First-principles data

## Ca2AuN [No. 166]
MACE-MPA-0 (machine-learned potential) results
cell volume per atom: 21 Å³ per atom
lab value: Ca2AuN (Cmcm): volume 19.89 Å³/atom (diffraction)